First-principles data

| Compound | Space group | System | Functional | Remark | V/N [Å^3/atom] | measured |
|---|---|---|---|---|---|---|
| TlInSe | C2/m | ε_biax = +0.5% in the (001) plane | DFT (r2SCAN) | - | 30.6 | - |
| YNiSb | F-43m | ε_biax = +1.6% in the (001) plane | DFT (PBEsol) | - | 21.0 | unstrained YNiSb (F-43m): volume 20.96 Å³/atom (diffraction) |
| Al4AsSb3 | Pmm2 | - | DFT (PBEsol) | - | 27.6 | - |
| LuFeGe2 | Cmcm | - | DFT (PBEsol) | - | 16.9 | - |
| Ar | R-3m | - | HSE06+D3 | doubtful: two programs disagree under rVV10 | 42.3 | - |
| MgRuGa | Amm2 | - | HISS | - | 14.5 | - |
| NbVO5 | P4/nmm | - | DFT (PBEsol) | - | 13.3 | - |
| Cu3Ag | I4/mmm | - | DFT (r2SCAN) | - | 12.9 | - |
| Rb2CuNiCl6 | P-3m1 | - | DFT (r2SCAN) | - | 24.8 | - |
| CdAg2C2O6 | P-3 | - | r2SCAN+rVV10 | - | 12.7 | - |
| TaIr5 | C2/m | - | r2SCAN+rVV10 | - | 14.6 | - |
| Rb2LiInH6 | Fm-3m | - | DFT (r2SCAN) | - | 14.4 | - |
| Si8Ge3C3Sn2 | Pm | under 3 GPa | DFT (PBEsol) | - | 17.2 | - |
| Sc2Ag2Cu2InGa | P-4m2 | - | PET-MAD-S 1.6 (machine-learned potential) | - | 16.9 | - |
| Ga3AlN2As2 | Pm | - | DFT (r2SCAN) | - | 16.2 | - |
| Zn2Hg2SSe3 | P3m1 | - | DFT (r2SCAN) | - | 25.2 | - |
| MgInCl5 | Immm | - | hybrid DFT (HSE06) | - | 27.4 | - |
| CSe2 | P42/mnm | at 4 GPa | PET-MAD-S 1.6+D3(BJ) (machine-learned potential) | - | 22.8 | - |
| BaLaFe2O5 | P4/mmm | magnetic moments reversed on every other (001) plane | DFT (PBEsol) | - | 12.8 | - |
| CuZnHgBS4 | I-4 | - | PET-OMAD-S (machine-learned potential) | - | 17.4 | - |
| Mg2GeSe4 | Fd-3m | - | DFT (PBEsol) | - | 22.8 | - |
| Cs2NbCl4I2 | I4/mmm | - | r2SCAN+SOC | - | 35.9 | - |
| Na3GaTe4 | I-42m | - | DFT (r2SCAN) | - | 37.5 | - |
| Mo5Cu3Ni2 | Cm | under 10 GPa | DFT (r2SCAN) | - | 12.9 | - |
| β-KrF2 | P42/mnm | at 1 GPa | HSE06+D3 | - | 19.5 | - |
| SrRuFeO6 | P-31c | ε_biax = -4.5% in the (0001) plane | DFT (PBEsol) | doubtful | 12.3 | - |
| Ba2IrCuAl4 | Amm2 | - | DFT (PBEsol) | - | 23.0 | - |
| Ca2MoO5 | C2 | - | hybrid DFT (HSE06) | - | 15.2 | - |
| rock salt PbSe | - | under 2 GPa | TPSS | - | 28.4 | PbSe (Fm-3m) at ambient pressure: volume 28.71 Å³/atom (diffraction) |
| SrCuO2 | Cmcm | -2% uniaxial strain along [010] | DFT (r2SCAN) | - | 13.4 | - |
| BaMoW2Se3 | P2_1/m | - | SevenNet-0 (machine-learned potential) | - | 23.4 | - |
| Al3P2Sb | Immm | - | DFT (r2SCAN) | - | 18.5 | - |